DFT results

Ru$_7$Al in Fm$\bar{3}$m | optB86b-vdW | N(E) within ~0.2 eV of E$_F$ 1.169 states/eV per atom
TaNbAsP in Pmm2 | SCAN | N(E) within ~0.2 eV of E$_F$ 0.092 states/eV per atom
NiAu$_2$In$_4$ in R$\bar{3}$m, on the lattice of PdAu2In4 | hybrid DFT (HSE06) | N(E) within ~0.2 eV of E$_F$ 0.375 states/eV per atom
V2Sn in I4/mmm, at 9 GPa | hybrid DFT (HSE06) | N(E) within ~0.2 eV of E$_F$ 0.449 states/eV per atom | average Fermi velocity 4.464 10⁵ m/s
HfTiCN in Pmn2$_1$ | DFT-PBEsol | N(E) within ~0.2 eV of E$_F$ 0.293 states/eV per atom | Voigt–Reuss–Hill shear modulus 153.7 GPa | aggregate Young's modulus Y (VRH) 380.8 GPa | Poisson's ratio from the Hill-averaged bulk and shear moduli 0.239 | longitudinal wave velocity of the polycrystalline aggregate 6.959 km/s | polycrystalline shear wave velocity 4.076 km/s; vs experimental value: HfTiCN (alloy, Fm-3m): Poisson's ratio 0.21 (sound velocity)
B82-Zr$_2$Al | hybrid DFT (HSE06) | N(E) within ~0.2 eV of E$_F$ 0.743 states/eV per atom
CaCu in Cmcm | vdW-DF-cx | N(E) within ~0.2 eV of E$_F$ 0.528 states/eV per atom | average Fermi velocity 5.543 10⁵ m/s | ħω_p (directional average) 4.950 eV | ρ × λ (directional average) 13.40 10⁻¹⁶ Ω m²
Nb$_2$Sn in Cmmm | HISS+SOC | N(E) within ~0.2 eV of E$_F$ 0.347 states/eV per atom | Voigt–Reuss–Hill shear modulus 66.86 GPa | aggregate Young's modulus Y (VRH) 177.8 GPa | Poisson's ratio from the Hill-averaged bulk and shear moduli 0.330 | longitudinal wave velocity of the polycrystalline aggregate 5.402 km/s | polycrystalline shear wave velocity 2.724 km/s